Simulation summary

1. strontium palladium phosphide SrPd2P4 in I4/mmm: DFT (PBEsol) (remark: without LO-TO splitting) top optical phonon 521 cm⁻¹
2. indium sulfide InS in R-3m, -3% biaxial strain parallel to (0001): rev-vdW-DF2 (remark: without LO-TO splitting) top optical phonon 302 cm⁻¹ [measured: unstrained InS (Pnnm): highest zone-centre phonon 317.6 cm⁻¹ (single crystal, 300 K, Raman scattering)]
3. ScPd2InGa2 intermetallic in P-3m1: DFT (PBEsol) (remark: without LO-TO splitting) top optical phonon 241 cm⁻¹
4. Cd4SSeTe2 in P3m1: DFT (PBEsol) (remark: without LO-TO splitting) top optical phonon 266 cm⁻¹
5. CsRb2Ir3Te6 in Cm: DFT (PBEsol) (remark: without LO-TO splitting) top optical phonon 181 cm⁻¹
6. LaOsSi3 in I4mm, -2% biaxial strain in the (001) plane: hybrid DFT (HSE06) (remark: without LO-TO splitting) top optical phonon 423 cm⁻¹
7. TiZnBi intermetallic in I4/mmm: DFT (LDA) (remark: without LO-TO splitting) top optical phonon 269 cm⁻¹
8. TeO2 in C2, +3% biaxial strain parallel to (100): DFT (PBEsol) (remark: doubtful: it relaxed to a cell whose proportions differ from the given one's by over 8%; without LO-TO splitting) top optical phonon 705 cm⁻¹ [measured: unstrained TeO2 (alpha-TeO2 tetragonal, P41212): highest zone-centre phonon 784 cm⁻¹ (single crystal, polarized Raman)]
9. VFeCoSn in F-43m: AM05 (remark: without LO-TO splitting) top optical phonon 240 cm⁻¹
10. In2PSb in R3m: DFT (PBEsol) (remark: without LO-TO splitting) top optical phonon 293 cm⁻¹
11. PtIr2Cu3 intermetallic in P-6m2, ε_biax = +2.25% in the (0001) plane, all other strains zero: MACE-MPA-0 (machine-learned potential) (remark: without LO-TO splitting) top optical phonon 194 cm⁻¹
12. Ta2Pb2CGe3 in Pmm2: DFT (r2SCAN) (remark: without LO-TO splitting) top optical phonon 664 cm⁻¹
13. barium cobalt nickel arsenide BaCoNiAs2 in I-4m2, in the unit cell of BaCoNiP2: hybrid DFT (HSE06) (remark: without LO-TO splitting) top optical phonon 296 cm⁻¹
14. Sc4AsSb2Bi in P2/m, -2.4% biaxial strain parallel to (001): PET-OMAD-S (machine-learned potential) (remark: without LO-TO splitting) top optical phonon 266 cm⁻¹
15. Pb4S2SeTe in I-42m: MACE-MPA-0 (machine-learned potential) (remark: without LO-TO splitting) top optical phonon 189 cm⁻¹
16. MgZn8 in I4/mmm: hybrid DFT (HSE06) (remark: without LO-TO splitting) top optical phonon 237 cm⁻¹
17. calcium molybdenum selenide CaMoSe4 in I4_1/a: DFT (PBEsol) (remark: without LO-TO splitting) top optical phonon 336 cm⁻¹
18. magnesium zinc sulfide MgZn3S4 in P-43m, in the unit cell of Zn3CdS4: DFT (r2SCAN) (remark: without LO-TO splitting) top optical phonon 347 cm⁻¹
19. zinc-blende CuO, ε_[110] = +2.4%, uniaxial: DFT (LDA) (remark: without LO-TO splitting) top optical phonon 386 cm⁻¹ [measured: unstrained CuO (monoclinic (tenorite), C2/c): highest zone-centre phonon 625 cm⁻¹ (powder, 300 K, Raman spectroscopy)]
20. C49 HfSi2, +0.5% biaxial strain parallel to (010): DFT (r2SCAN) (remark: without LO-TO splitting) top optical phonon 448 cm⁻¹
21. potassium platinum phosphide K2PtP2 in Cmcm: DFT (r2SCAN) (remark: without LO-TO splitting) top optical phonon 505 cm⁻¹
22. CuInAu2Sn2 intermetallic in R3m: MACE-MPA-0 (machine-learned potential) (remark: without LO-TO splitting) top optical phonon 147 cm⁻¹
23. CdHg5Se2Te4 in Cm, at 1 GPa: DFT (r2SCAN) (remark: without LO-TO splitting) top optical phonon 167 cm⁻¹
24. barium zinc indium germanide BaZnIn2Ge in Imm2: PET-OMat-S (machine-learned potential) (remark: without LO-TO splitting) top optical phonon 168 cm⁻¹